First-principles data

According to DFT (PBEsol), AgCuSn (#107) (at 8 GPa) has a cell volume per atom of 16.1 Å³ per atom.
According to PBE+D3, cadmoselite (CdSe) has a calculated Eg of 0.62 eV. When CdSe (P63mc) is measured, the band gap is 1.75 eV (wurtzite, 298 K).
According to DFT (PBEsol), hexagonal ZnS (started as wurtzite) has a relative energy vs. the P63mc polymorph of 2.00 meV/atom.
According to PET-OMAD-S+D3(BJ) (machine-learned potential), Hf3ZrS5Se3 (#6) (+1.5% uniaxial strain along [100]) has a strain energy Es of 1.669 meV/atom and a uniaxial stress (tension positive) of 1.712 GPa.
At the PET-OMAD-S (machine-learned potential) level, Cd2Zn6SeS5Te2 (#35) (-1% biaxial strain in the (001) plane) shows a cell volume per atom of 22.8 Å³ per atom.
According to HSE06@PBE, anatase-type ZrO2 (#141) has a calculated min. direct gap of 6.059 eV. In experiments on ZrO2 (monoclinic, P21/c), the smallest direct gap is 5.3 eV (electron energy loss spectroscopy).
At the rigid-ion Morse (force field) level, Si2GeO6 (#5) shows a cell volume per atom of 13.7 Å³ per atom.
According to DFT-LDA, TaRe (Cmmm) (-0.5% uniaxial strain along [010]) has a cell volume per atom of 15.6 Å³ per atom.